With hybrid DFT (HSE06), we obtain for monoclinic YBi3Cr4O12 (#6) a high-frequency dielectric constant of 5.94, a RI of 2.44, a birefringence magnitude of 0.023, a sub-bandgap reflectance of 0.175 and an electronic polarizability α_e of 34.2 Å³ per formula unit.
Calculations on Sr-celsian (SrAl2Si2O8) (#15) with DFT (r2SCAN) yield a high-frequency dielectric constant of 2.51, an ionic dielectric constant ε_ion of 4.75, a RI of 1.58, a birefringence magnitude of 0.011, a sub-bandgap reflectance of 0.051 and an electronic polarizability α_e of 14.0 Å³ per formula unit. Experiment gives SrAl2Si2O8 (C2/c) a refractive index of 1.5871 (at 589 nm, greatest principal value, immersion).
With hybrid DFT (HSE06), we obtain for SrNi2(PO4)2 (P-1) a high-frequency dielectric constant of 3.02, a RI of 1.74, a birefringence magnitude of 0.056, a sub-bandgap reflectance of 0.073 and an electronic polarizability α_e of 14.4 Å³ per formula unit.
Calculations on orthorhombic NaAlI4 (#62) with r²SCAN and r²SCAN+rVV10 yield a high-frequency dielectric constant of 3.39, an ionic dielectric constant ε_ion of 3.11, a RI of 1.84, a birefringence magnitude of 0.020, a sub-bandgap reflectance of 0.087 and an electronic polarizability α_e of 25.1 Å³ per formula unit.
Calculations on half-Heusler ErAuSn (#216) with hybrid DFT (HSE06) yield a high-frequency dielectric constant of 18.2, a RI of 4.26, a birefringence magnitude of 0.000, a sub-bandgap reflectance of 0.384 and an electronic polarizability α_e of 14.9 Å³ per formula unit.
With DFT (r2SCAN), we obtain for tetragonal scheelite BiVO4 a high-frequency dielectric constant of 6.46, an ionic dielectric constant ε_ion of 68.2, a RI of 2.54, a birefringence magnitude of 0.202, a sub-bandgap reflectance of 0.190 and an electronic polarizability α_e of 11.7 Å³ per formula unit. Experimentally, BiVO4 (phase not stated) has a refractive index of 2.45 (at 670 nm, mean index).
Calculations on monoclinic Ca2WO5 (#14) with DFT (r2SCAN) (remark: has imaginary modes) yield a high-frequency dielectric constant of 4.20, a RI of 2.05, a birefringence magnitude of 0.044, a sub-bandgap reflectance of 0.118, an electronic polarizability α_e of 12.6 Å³ per formula unit and a largest ω_LO among the polar modes of 804 cm^-1.
With r²SCAN+U and HSE06, we obtain for rhombohedral CaNi(CO3)2 (#148) a high-frequency dielectric constant of 2.90, an ionic dielectric constant ε_ion of 4.59, a RI of 1.70, a birefringence magnitude of 0.207, a sub-bandgap reflectance of 0.068 and an electronic polarizability α_e of 9.76 Å³ per formula unit.
With r²SCAN+U and HSE06, we obtain for trigonal Mg2NiO3 (#164) a high-frequency dielectric constant of 3.49, an ionic dielectric constant ε_ion of 6.68, a RI of 1.87, a birefringence magnitude of 0.032, a sub-bandgap reflectance of 0.091 and an electronic polarizability α_e of 6.00 Å³ per formula unit.
Calculations on hexagonal Mn3SnO8 (#186) with hybrid DFT (HSE06) yield a high-frequency dielectric constant of 5.63, a RI of 2.37, a birefringence magnitude of 0.437, a sub-bandgap reflectance of 0.166 and an electronic polarizability α_e of 19.1 Å³ per formula unit.
With DFT (r2SCAN), we obtain for orthorhombic Ba5Nb2O10 (#36) (remark: has imaginary modes) a high-frequency dielectric constant of 4.06, a RI of 2.02, a birefringence magnitude of 0.062, a sub-bandgap reflectance of 0.113, an electronic polarizability α_e of 35.1 Å³ per formula unit and a largest ω_LO among the polar modes of 790 cm^-1.
Calculations on tetragonal NiGaCrO4 (#91) with r²SCAN+U and HSE06 yield a high-frequency dielectric constant of 4.28, an ionic dielectric constant ε_ion of 4.77, a RI of 2.07, a birefringence magnitude of 0.005, a sub-bandgap reflectance of 0.121 and an electronic polarizability α_e of 8.82 Å³ per formula unit.
With DFT (r2SCAN), we obtain for orthorhombic Ca2ZnWN4 (#31) a high-frequency dielectric constant of 5.24, an ionic dielectric constant ε_ion of 6.52, a RI of 2.29, a birefringence magnitude of 0.188, a sub-bandgap reflectance of 0.153 and an electronic polarizability α_e of 16.9 Å³ per formula unit.
With hybrid DFT (HSE06), we obtain for rhombohedral CdCN2 (#166) a high-frequency dielectric constant of 3.99, a RI of 2.00, a birefringence magnitude of 0.631, a sub-bandgap reflectance of 0.111 and an electronic polarizability α_e of 6.30 Å³ per formula unit.
With hybrid DFT (HSE06), we obtain for Cu5Sc5O13 (P1) a high-frequency dielectric constant of 6.62, a RI of 2.57, a birefringence magnitude of 0.710, a sub-bandgap reflectance of 0.194 and an electronic polarizability α_e of 41.3 Å³ per formula unit.
With hybrid DFT (HSE06), we obtain for monoclinic Y2Cl3 (#12) a high-frequency dielectric constant of 6.33, a RI of 2.52, a birefringence magnitude of 0.615, a sub-bandgap reflectance of 0.186 and an electronic polarizability α_e of 19.5 Å³ per formula unit.
Calculations on inverse spinel CoGa2O4 (#74) with hybrid DFT (HSE06) yield a high-frequency dielectric constant of 3.90, a RI of 1.98, a birefringence magnitude of 0.020, a sub-bandgap reflectance of 0.107 and an electronic polarizability α_e of 8.43 Å³ per formula unit. In experiments on CoGa2O4 (spinel, Fd-3m), the refractive index is 1.999 (single crystal, at 600 nm, ellipsometry).
With hybrid DFT (HSE06), we obtain for Ba6SeS5 (C2/m) a high-frequency dielectric constant of 4.36, a RI of 2.09, a birefringence magnitude of 0.001, a sub-bandgap reflectance of 0.124 and an electronic polarizability α_e of 50.3 Å³ per formula unit.
Calculations on monoclinic BaCaAlF7 (#13) with hybrid DFT (HSE06) yield a high-frequency dielectric constant of 2.14, a RI of 1.46, a birefringence magnitude of 0.014, a sub-bandgap reflectance of 0.035 and an electronic polarizability α_e of 8.88 Å³ per formula unit.
Calculations on rhombohedral Ba2CuO2Cl (#166) with hybrid DFT (HSE06) yield a high-frequency dielectric constant of 3.23, a RI of 1.80, a birefringence magnitude of 0.077, a sub-bandgap reflectance of 0.081 and an electronic polarizability α_e of 15.3 Å³ per formula unit.
With DFT (r2SCAN), we obtain for tetragonal CaTi4O9 (#85) a high-frequency dielectric constant of 4.12, an ionic dielectric constant ε_ion of 6.95, a RI of 2.03, a birefringence magnitude of 0.034, a sub-bandgap reflectance of 0.116 and an electronic polarizability α_e of 20.7 Å³ per formula unit.
Calculations on triclinic Na2PbP2O7 (#2) with hybrid DFT (HSE06) yield a high-frequency dielectric constant of 2.83, a RI of 1.68, a birefringence magnitude of 0.063, a sub-bandgap reflectance of 0.065 and an electronic polarizability α_e of 14.3 Å³ per formula unit.
Calculations on Ca4GeSe5 (I4) with hybrid DFT (HSE06) yield a high-frequency dielectric constant of 6.25, a RI of 2.50, a birefringence magnitude of 0.003, a sub-bandgap reflectance of 0.184 and an electronic polarizability α_e of 38.6 Å³ per formula unit.
With DFT (r2SCAN), we obtain for monoclinic Ag2B2SeS3 (#5) a high-frequency dielectric constant of 7.42, an ionic dielectric constant ε_ion of 2.52, a RI of 2.72, a birefringence magnitude of 0.217, a sub-bandgap reflectance of 0.214 and an electronic polarizability α_e of 21.9 Å³ per formula unit.